Calculated properties

Formula; Symmetry; Case; Functional; Result; expt.
Hf₃Nb₃CN₅; P4mm; -; PET-OMat-S (machine-learned potential); formation energy -1.28 eV per atom; -
SnSb; Pmna; -1% biaxial strain in the (001) plane; PBEsol; "unit-cell edge length a 5.941 Å; b-axis length 11.64 Å; cell parameter along the c axis 3.168 Å; density 7.290 g/cm³; avg. NN distance rNN 3.031 Å; shortest Sn nearest-neighbour distance 3.010 Å"; unstrained SnSb (B1, Fm-3m): density = 6.94 g/cm³
Na₅CoF₈; R3̄m; -; PBE+U; mean atomic volume 14.8 A^3/atom; -
SnSeN₂S; I4̄m2; -; PET-OMat-S (machine-learned potential); lowest optical phonon frequency at Γ (imaginary shown as negative) -60.95 cm⁻¹; -
ZrCuSiAs-type LaMnAsO; P4/nmm; at 4 GPa; PBEsol; highest spin moment of any atom 2.990 μB; LaMnAsO (tetragonal, P4/nmm) at ambient pressure: ordered moment = 3.34 μB (powder, for Mn, 2 K, neutron diffraction)
tetragonal germanium(IV) oxide; -; -1.5% uniaxial strain along [001]; LDA; "energy difference ΔE with respect to the unstrained lattice 2.933 meV per atom; uniaxial stress (tension positive) -6.979 GPa"; -
PtPd2Ni; Pmm2; -; PBEsol; net magnetization 0.42 μB per atom; -
LaMn₂Co₃; P6/mmm; -; MACE-MPA-0 (machine-learned potential); bulk modulus B 110 GPa; -